Benchmark for C14H24Br3CoN4 (P-1)

Volume
- calculated, r2SCAN+rVV10: 9.36 Å³/atom
- experiment: 9.76 Å³/atom (100 K, diffraction)